Computed values

tetragonal tin selenide (I4/m) (under 1 GPa) was studied in HSE06, where its calculated smallest direct gap equals 1.657 eV. Measurements on SnSe (orthorhombic layered Pmcn, Pnma) at ambient pressure find a smallest direct gap of 1.05 eV (300 K, polarised white-light reflection/transmission). MoN (P63/mmc) (+2.4% uniaxial strain along [1-100]) was studied in WC, where its density of states within about 0.2 eV of the Fermi level equals 0.400 states/eV per atom. Within MACE-MPA-0 (machine-learned potential), TaWAs2 (Imm2) is found to have a shear modulus (Hill average) of 113.1 GPa, a Young's modulus (Hill average) of 287.4 GPa, a Poisson's ratio (Hill average) of 0.271, a longitudinal speed of sound in a polycrystal of 5.280 km/s, a transverse speed of sound in a polycrystal of 2.961 km/s and an elastic Debye temperature of 384.9 K. BaSc2FeO6 (R-3) was studied in PET-OMat-S (machine-learned potential), where its elastic constant C11 equals 194.7 GPa, its elastic constant C12 equals 101.8 GPa, its elastic constant C13 equals 42.03 GPa, its elastic constant C33 equals 170.9 GPa and its elastic constant C44 equals 2.37 GPa. trigonal Hf$_3$Ta$_2$WN$_6$ (P3m1) was studied in r2SCAN, where its formation energy equals -1.37 eV/atom. Within SG4, orthorhombic Y$_3$Pt (Cmcm) (under 6 GPa) is found to have a density of states within about 0.2 eV of the Fermi level of 1.103 states/eV per atom. hexagonal TiCo$_7$ (P-6m2) was studied in MEAM (force field), where its volume equals 11.4 Å³/atom. Within PET-MAD-S 1.6 (machine-learned potential), cubic Ba$_4$Pt (Pm-3m) (+1.5% equibiaxial strain in (001)) is found to have a volume of 51.7 Å³/atom. TiTa2Ge6 (C222) (+2.4% uniaxial strain along [001], other dimensions held) was studied in PBEsol (remark: doubtful), where its energy relative to the unstrained cell equals 9.915 meV/atom. Within PBEsol, tetragonal tungsten trioxide (P4/ncc) (+3.6% strain applied along the [100] axis) is found to have an energy relative to the unstrained cell of 12.07 meV/atom and a uniaxial stress, positive in tension of 7.958 GPa. Within HSE06, zinc-blende magnesium telluride (-4.5% strain applied along the [111] axis) is found to have a volume of 33.0 Å³/atom. In experiments on unstrained MgTe (P63mc), the volume is 33.00 Å³/atom (diffraction). Within r2SCAN, monoclinic ordered KTe$_{0.75}$Se$_{0.25}$ (Pm) is found to have a density of 3.705 g/cm³, a mean distance to the nearest neighbour of 3.103 Å, a lattice constant a of 5.600 Å, a lattice constant b of 4.668 Å, a lattice constant c of 10.60 Å and a β of the conventional cell of 90.58 °. Ti2MnRh2AuGa2 (P-4m2) (on the lattice of Ti2MnRh2CuGa2) was studied in HSE12+SOC, where its calculated band gap equals 0.00 eV. tetragonal NiAu$_8$ (I4/mmm) (-1% strain applied along the [100] axis) was studied in r2SCAN, where its density of states within about 0.2 eV of the Fermi level equals 0.364 states/eV per atom, its energy relative to the unstrained cell equals 0.374 meV/atom and its uniaxial stress, positive in tension equals -0.588 GPa. Within LDA+SOC, Zr3TiSb4 (P3m1) is found to have a density of states within about 0.2 eV of the Fermi level of 0.491 states/eV per atom. Within PBEsol, monoclinic Cd$_4$Zn$_2$S$_3$Te$_3$ (Cm) (-0.5% equibiaxial strain in (001)) is found to have an energy relative to the unstrained cell of 0.493 meV/atom and a mean in-plane stress, positive in tension of -0.498 GPa. Within B3LYP, monoclinic In$_4$AlP$_2$Sb$_3$ (C2) is found to have a calculated band gap of 1.10 eV. Within SevenNet-l3i5 (machine-learned potential), rhombohedral AlMoCo$_{10}$ (R-3) is found to have an elastic constant C44 of 57.55 GPa, a Poisson's ratio (Hill average) of 0.351, a longitudinal speed of sound in a polycrystal of 5.807 km/s, a transverse speed of sound in a polycrystal of 2.779 km/s and an elastic Debye temperature of 414.2 K. Within MACE-MPA-0 (machine-learned potential), trigonal Ca$_2$MnS$_3$ (P-3m1) (fixed Ca$_2$MgS$_3$ cell) is found to have a bulk modulus of 64 GPa. tetragonal Fe$_6$Ga$_2$N (P4/mmm) was studied in PBEsol (remark: doubtful), where its density of states within about 0.2 eV of the Fermi level equals 0.773 states/eV per atom. Within r2SCAN, cubic Cs$_6$TeSO$_8$F$_2$ (F-43m) (+3% equibiaxial strain in (111)) (remark: doubtful) is found to have a hole mass (harmonic mean over directions) of 4.633 m_e. C10H5ClSe3 (P-1) was studied in LDA, where its calculated band gap equals 0.56 eV. orthorhombic Ta$_5$VCoSb (Pmm2) was studied in PBEsol, where its bulk modulus equals 204 GPa. Within revTPSS, orthorhombic manganese tetraboride (Immm) (shear strain of +4.5% between the [001] and [100] directions) is found to have a density of states within about 0.2 eV of the Fermi level of 0.128 states/eV per atom, a spin polarisation near the Fermi level of -21.79 % and a largest spin moment on one atom of 0.603 μB. Within r2SCAN+SOC, tetragonal Hf$_2$CoIr$_2$NiAl$_2$ (P-4m2) is found to have a density of states within about 0.2 eV of the Fermi level of 0.410 states/eV per atom, a largest spin moment on one atom of 1.423 μB and a largest orbital moment on one atom, in size of 0.032 μB. Within HSE06, monoclinic Fe$_3$Co$_2$Ni$_7$ (C2) (-1% equibiaxial strain in (001)) is found to have a magnetic moment of 1.54 μB/atom. Within r2SCAN, TaRhCo4 (F-43m) (remark: doubtful) is found to have a formation energy of -0.19 eV/atom. cubic V$_3$Au (Pm-3m) was studied in PET-OMAD-S (machine-learned potential), where its volume equals 13.9 Å³/atom. As measured, V3Au (Pm-3m) has a volume of 15.57 Å³/atom (diffraction). Be2SeS (P-4m2) was studied in r2SCAN, where its density equals 3.386 g/cm³, its mean distance to the nearest neighbour equals 2.155 Å, its lattice constant a equals 3.551 Å, its lattice constant c equals 5.019 Å and its mean distance from the Be site to its 4 nearest neighbours equals 2.175 Å. Within HSE06+D3(BJ), triclinic C$_{10}$H$_8$ClN$_3$ (P-1) is found to have a calculated band gap of 3.57 eV. rhombohedral Zr$_4$NbCN$_4$ (R3m) (+1.2% equibiaxial strain in (0001)) was studied in PBEsol, where its volume equals 11.9 Å³/atom. Within PBEsol, orthorhombic Ga$_5$Al$_3$AsSb$_7$ (Pmm2) is found to have a volume of 27.9 Å³/atom.